compound & space group & case & method & remark & result & experiment \\
\hline
hexagonal ScTe (scandium monotelluride) & P6$_3$/mmc & Zr$_\text{Sc}$, 1 of 16 replaced & HISS & - & density of states within about 0.4 eV of the Fermi level 0.473 states/eV per atom & - \\
(11-20) trigonal In$_2$ScN$_3$ surface & P3m1 & d$_{slab}$ = 5.2 Å & HSE & - & surface energy 1.6 J/m² & - \\
chalcopyrite cadmium tin phosphide & - & Co$_\text{Cd}$, 1 of 8 replaced & GGA-PBEsol & - & calculated gap between filled and empty levels 0.000 eV & - \\
rhombohedral IrLiNa$_2$Cl$_6$ & R3 & neutral Cu$_\text{i}$, cell size N$_{atoms}$ = 40 & r²SCAN & - & largest shift of a host atom 2.895 Å & - \\
rhombohedral FeLa$_2$LiO$_6$ & R-3 & S$_\text{O}$, 16.7% S doping & r2SCAN+rVV10 & not the ground state & net spin moment of the cell 3 μB; largest spin moment on one atom 2.577 μB & - \\
(001) monoclinic BiCa$_2$F surface & P2$_1$/c & d$_{slab}$ = 10.3 Å & r²SCAN & - & ionization potential 4.2 eV & - \\
(110) tetragonal AlPt$_5$ surface & P4/mmm & d$_{slab}$ = 9.8 Å & WC & - & density of states within about 0.2 eV of the Fermi level 1.061 states/eV per atom & - \\
Sr4Zn & I4/mmm & Ga substituting for Zn, 1 in 5 & r²SCAN & - & substitution energy -0.6 eV & - \\
tetragonal Ni$_2$NpSi$_2$ & I4/mmm & neutral C$_\text{i}$, 40-atom simulation cell, with respect to the elemental phases & SevenNet-l3i5 (machine-learned potential) & - & defect formation energy 1.9 eV & - \\
trigonal VCl$_3$ (vanadium(III) chloride) & P-31m & - & PBEsol+DMFT & - & largest lasting moment of a d shell in the paramagnet 2.013 μB; largest instantaneous moment of a d shell 2.247 μB & - \\
(001) orthorhombic RuV$_3$ surface & Cmcm & d$_{slab}$ = 10.4 Å & LDA & - & work function 4.9 eV & - \\
Hf7TiC8 & C2/m & - & r²SCAN & - & energy of formation -1.1 eV per atom & - \\
monoclinic Ni$_5$Nb$_3$Sb$_5$ & C2 & neutral Nb$_\text{i}$, cell size N$_{atoms}$ = 26 & r²SCAN & - & largest shift of a host atom 0.265 Å & - \\
Ru$_6$V$_5$Mg & - & thin film exposing the (001) face, thickness ≈ 13 Å, indexed as {110} in the underlying cubic cell, Fe substituted for the outermost Ru & r²SCAN & doubtful & density of states within about 0.2 eV of the Fermi level 0.731 states/eV per atom; spin polarisation near the Fermi level -23.63 %; largest spin moment on one atom 2.617 μB & - \\
tetragonal Pb$_5$SSe$_3$Te & I4mm & neutral V$_\text{Pb}$ (next to 5 Se and 1 Te), 30-atom simulation cell, with respect to the elemental phases & vdW-DF2 & doubtful: it includes the strain energy of another functional's geometry & defect formation energy 2.1 eV & - \\
hexagonal Sr$_3$BaS$_4$ & P6$_3$/mmc & - & r²SCAN & - & volume 29 Å³ per atom & - \\
(001) orthorhombic InMgCa surface & Pnma & d$_{slab}$ = 8.7 Å & AM05 & - & calculated band gap 0.0 eV & - \\
rhombohedral HfCoF$_6$ & R-3 & neutral O$_\text{i}$, cell size N$_{atoms}$ = 32 & HSE & doubtful & calculated widest gap near the Fermi level 2.779 eV; calculated gap between filled and empty levels 0.000 eV & - \\
HfP2O6F2 & P-3m1 & sheet, 2 layers & HISS+SOC & - & calculated smallest direct gap 7.867 eV & - \\
W2TiMoS8 & P3m1 & vanadium-on-Mo substitution, on 1 of 4 sublattice sites & rVV10 & - & density of states within about 0.4 eV of the Fermi level 0.228 states/eV per atom & - \\
monoclinic Ga$_4$ZnGeN$_6$ & Cm & B$_\text{Ga}$ (site 1 of 2), 1 of 12 replaced & r²SCAN & - & substitution energy 0.9 eV & - \\
cubic AlW$_3$ & Pm-3n & - & SCAN & - & density of states within about 0.4 eV of the Fermi level 0.386 states/eV per atom & - \\
MgF2 & Pbcn & - & GGA-PBEsol & - & volume 11 Å³ per atom & MgF2 (P42/mnm): volume 10.88 Å³/atom (diffraction) \\
Ru$_2$WSi & - & thin film exposing the (110) face, about 8 Å thick, orientation given in the ordered crystal's axes, with nickel in place of the outermost ruthenium & LDA & - & work function 4.7 eV & - \\